First-principles data

compound; symmetry; theory; bulk modulus [GPa]; experiment
MoIrPt8; P4/m; DFT-PBEsol; 302; -
NaAgTe; Cmme; DFT-PBEsol; 18; -
BaZnOTe; P3m1; PET-MAD-S 1.6 (machine-learned potential); 48; -
Hf3S5Te; P31m; rVV10; 33; -
magnesium ditantalate; C2/m; DFT-PBEsol; 117; MgTa2O6 (P42/mnm): bulk modulus 205.8 GPa (powder, high-pressure synchrotron X-ray diffraction)
Li2RbPSeS3; Cm; PET-OMat-S (machine-learned potential); 26; -
CrC4; P4/mnc; DFT-PBEsol; 107; -
BaCdPt2In; F222; HSEsol; 87; -
KNaTl2I4; P2/m; MACE-MPA-0 (machine-learned potential); 13; -
MgHg3S4; P-4m2; DFT-PBEsol; 59; -
BiAsTe3; P21/m; PET-OMAD-S (machine-learned potential); 27; -
TaNbW8Mo2; Cm; PET-OMAD-S (machine-learned potential); 267; -